First-principles data

FePI [Pmn2$_1$], +2% strain along [010], no Poisson relaxation / PBEsol / calculated smallest direct gap 0.632 eV
CuPt-ordered Ga$_2$PAs [R3m] / GW (G0W0@PBE) / calculated smallest direct gap 1.531 eV [measured: GaP0.5As0.5 (alloy, F-43m): smallest direct gap 2.04 eV (polycrystal, 1e+17 carriers per cm³, 300 K, electroreflectance)]
MoSeTe [P$\bar{6}$m2], (0001) in-plane biaxial strain of +2.25% / HSE06 / calculated smallest direct gap 1.288 eV
Ge$_4$STe$_3$ [Pm] / GW (G0W0@PBE) / calculated smallest direct gap 0.447 eV
Mg3PAs [Cmme], -3% biaxial strain in the (100) plane / HSE06@PBE / calculated smallest direct gap 1.544 eV
zirconium titanate [I$\bar{4}$m2], (001) in-plane biaxial strain of +1.6% / PBE+D2 / calculated smallest direct gap 2.415 eV [measured: unstrained ZrTiO4 (alloy, Pbcn): band gap 3.65 eV (diffuse reflectance at room temperature)]
cesium zirconium tin iodide Cs$_4$ZrSnI$_{12}$ [R$\bar{3}$m], (11$\bar{2}$0) in-plane biaxial strain of +0.75% / rev-vdW-DF2 / calculated smallest direct gap 0.566 eV
MgS [P63mc] / PBEsol+D3(BJ) / calculated smallest direct gap 3.217 eV
bismuth aluminum sulfide BiAlS$_3$ [R3c], P = 0.5 GPa / PBEsol / calculated smallest direct gap 1.771 eV
Sb$_2$Se$_2$Te, ultrathin sheet / GLLB-SC (remark: doubtful) / calculated smallest direct gap 1.783 eV
indium aluminum oxide InAlO$_3$ [R3c], (0001) in-plane biaxial strain of +2% / PW91 / calculated smallest direct gap 2.261 eV
NaLiZrMoO$_6$ [R3], cell parameters taken from NaLiTiMoO$_6$ / PBEsol / calculated smallest direct gap 2.486 eV
hexagonal boron nitride, applied [11$\bar{2}$0]–[1$\bar{1}$00] shear of +1.5% / HSE06@PBE / calculated smallest direct gap 4.835 eV [measured: BN (hexagonal (layered), P63/mmc): smallest direct gap 6.42 eV (film, 300 K, photocurrent excitation spectroscopy)]
AlTaO4 [P-4m2] / HSE06 / calculated smallest direct gap 4.620 eV
Mn2HfTiO6 [R3], +1% biaxial strain in the (0001) plane / PBE / calculated smallest direct gap 0.991 eV
sulvanite copper tantalum sulfide / HSE06 / calculated smallest direct gap 3.445 eV
Cu2H2OS [Pm], -2.4% uniaxial strain along [010] / HSE06 / calculated smallest direct gap 1.396 eV
gallium mononitride / HSE06@PBE / calculated smallest direct gap 2.929 eV [measured: band gap 3.34 eV]
KBaSnNbO$_6$ [F$\bar{4}$3m] / HSE06@PBE / calculated smallest direct gap 5.180 eV
SnSi$_3$O$_8$ [C2], P = 9 GPa / PBE / calculated smallest direct gap 3.338 eV
indium aluminum phosphide InAl$_3$P$_4$ [Pm] / PBE+D4 / calculated smallest direct gap 1.838 eV
PbHg2ZnTe4 [Pmm2] / HSE06 / calculated smallest direct gap 1.260 eV
platinum disulphide, ultrathin sheet / AM05 / calculated smallest direct gap 1.916 eV
wurtzite aluminum monophosphide [P6$_3$mc] / rev-vdW-DF2 / calculated smallest direct gap 2.419 eV [measured: AlP (F-43m): smallest direct gap 3.55 eV (300 K)]
cadmium zinc telluride CdZnTe$_2$ [P6$_3$mc] / HSE06@PBE / calculated smallest direct gap 1.388 eV
strontium barium titanium oxide SrBaTi$_2$O$_6$ [P4/mmm], ε$_{biax}$ = +2% in the (001) plane, all other strains zero / rev-vdW-DF2 / calculated smallest direct gap 1.972 eV [measured: SrBaTi2O6 (alloy, Pm-3m): smallest direct gap 3.96 eV (film, optical transmittance)]
NaBaTiNbO6 [F-43m] / r2SCAN / calculated smallest direct gap 2.079 eV
magnesium mercury zinc sulfide MgHgZnS$_3$ [P3m1], (0001) in-plane biaxial strain of -2.4% / GW (G0W0@PBE) / calculated smallest direct gap 1.583 eV
cadmium mercury sulfide CdHgS$_2$ [P$\bar{4}$m2] / PBE0@PBE / calculated smallest direct gap 1.870 eV
zirconium trisulphide [P2$_1$/m], cell parameters taken from ZrSe$_3$ / HSE06 / calculated smallest direct gap 2.189 eV [measured: unstrained ZrS3 (ZrSe3 type, P21/m): smallest direct gap 2.57 eV (single crystal, E perpendicular to b, optical absorption)]
BeCd$_3$S$_2$Se$_2$ [P3m1] / HSE06@PBE / calculated smallest direct gap 1.812 eV
B2O3 [R-3c], +1% biaxial strain in the (0001) plane / PBE0@PBE / calculated smallest direct gap 7.529 eV